MgZr6Al (space group Cmmm), P4/mmm site ordering
functional: EAM (force field)
V/N: 22.4 Å^3/atom

CuNiO2 (space group C2/m)
functional: vdW-DF-cx
total magnetic moment per atom: 0.00 μB/atom

CuHg2GaSe4 (space group Cm)
functional: r²SCAN
computed E_gap: 0.00 eV

SrMnBi2 (space group I-4m2), under an applied pressure of 1.5 GPa
functional: r²SCAN
total magnetic moment per atom: 0.00 μB/atom

PtAg (space group R-3m), -0.5% biaxial strain in the (0001) plane
functional: MS1
electronic density of states near the Fermi level (within about 0.2 eV): 0.692 states/eV per atom
mean magnitude of the group velocity on the Fermi surface: 5.206 10⁵ m/s
E_strained − E_unstrained: 0.876 meV atom⁻¹
average of the two in-plane principal stresses (tension taken as positive): -1.877 GPa

Rb3KCa2Pb2 (space group Pm), ε_biax = +1% in the (100) plane
functional: PET-MAD-S 1.6 (machine-learned potential)
V/N: 52.9 Å^3/atom

1T-niobium ditelluride, -2.4% strain applied along the [11-20] axis
functional: HSE06+D3(BJ)
computed E_gap: 0.00 eV
measured: unstrained NbTe2 (C2/m): band gap 0 eV (a metal, no gap)

lead(II) telluride (space group Cmcm)
functional: PET-MAD-S 1.6 (machine-learned potential)
Debye temperature from elastic wave velocities: 160.8 K
measured: PbTe (cubic, Fm-3m): Debye temperature 125 K (single crystal)

Ba4As2O (space group I4mm)
functional: evGW0@r2SCAN
computed E_gap: 1.40 eV

LuCoGa5 (space group P4/mmm)
functional: PBEsol
electronic density of states near the Fermi level (within about 0.2 eV): 0.274 states/eV per atom

RuPt6Ag3 (space group P3m1), at the lattice parameters of RuCo6Ag3
functional: r²SCAN
avg. NN distance rNN: 2.621 angstrom
average distance from the Pt site to its 12 nearest neighbors: 2.653 angstrom

thallous oxide (space group R-3m)
functional: rev-vdW-DF2
hole effective mass (harmonic mean over directions): 0.177 m_e

BaIn2O4 (space group R-3m)
functional: HSE06+D3
remark: doubtful: two programs disagree under rev-vdW-DF2
computed Eg^dir: 2.719 eV
measured: BaIn2O4 (monoclinic, P21/c): band gap 2.8 eV (powder, diffuse reflectance)

BiTiF6 (space group R-3), -0.75% strain applied along the [0001] axis
functional: PBEsol
computed E_gap: 0.00 eV

AgFeIr2 (space group Fm-3m)
functional: HSE06
computed E_gap: 0.00 eV

CrCl3 (space group Pm-3m), on the lattice of MoCl3
functional: PBEsol+SOC
computed E_gap: 0.00 eV
measured: unstrained CrCl3 (monoclinic layered, C2/m): optical gap 3.1 eV (optical transmission)

Fe3Ir (space group P4/mmm)
functional: PBEsol+DMFT
largest local d moment surviving at long times in the paramagnet: 2.291 μB
maximum short-time (τ = 0) d-shell moment: 2.609 μB

WTi3Se8 (space group P-6m2), at the lattice parameters of WMo3Se8
functional: r2SCAN+D3(BJ)
avg. NN distance rNN: 2.521 angstrom
average distance from the Ti site to its 6 nearest neighbors: 2.518 angstrom

Mn2Co3Al (space group Cmmm)
functional: PBEsol
electronic density of states near the Fermi level (within about 0.2 eV): 0.437 states/eV per atom
spin polarization P close to the Fermi level: 89.15 %
largest single-site spin moment (m_max): 2.645 μB

C34H16 (space group P21/c)
functional: PBEsol+D3(BJ)
CBM effective mass: 1.46 m_e

YSbCu2Te4 (space group P2/m)
functional: PBEsol
median of the optical transition energies: 2.662 eV

carbon dioxide (space group P42/mnm), under an applied pressure of 1 GPa
functional: HISS
computed Eg^dir: 9.950 eV
hole effective mass (harmonic mean over directions): 2.694 m_e

Sr3Al3Ge2NbO14 (space group P321)
functional: HSE06
computed E_gap: 5.62 eV

CoCuInSb (space group P2/m), +1.6% [010] uniaxial strain, lateral dimensions fixed
functional: r²SCAN
avg. NN distance rNN: 2.560 angstrom
smallest first-neighbour distance of copper: 2.517 angstrom
longest center-to-vertex distance in the Cu coordination polyhedron: 2.726 angstrom